DFT results

TiPtCoAl (space group P4mm) | PET-OMat-S (machine-learned potential) | average volume per atom 14 Å^3/atom
NbFeSb (space group F-43m) | PBEsol | lattice parameter a 5.888 Å | crystal density 8.804 g/cm³ | average nearest-neighbor distance 2.549 Å | shortest bond length from Sb to its first coordination sphere 2.549 Å | d$_{max}$ from Sb to its first coordination shell 2.549 Å [expt.: a = 5.953 Å (polycrystal, X-ray diffraction)]
rock-salt calcium sulfide (space group #225), (111) in-plane biaxial strain of +0.8% | PBE0@PBE | calculated direct gap E$_{g}$,dir 5.099 eV [expt.: unstrained CaS (NaCl structure, Fm-3m): smallest direct gap = 5.34 eV (2 K, at X)]
LiPd$_{2}$Pb (space group #225) | PBEsol (remark: without LO-TO splitting) | highest optical phonon frequency at Γ 324 cm^-1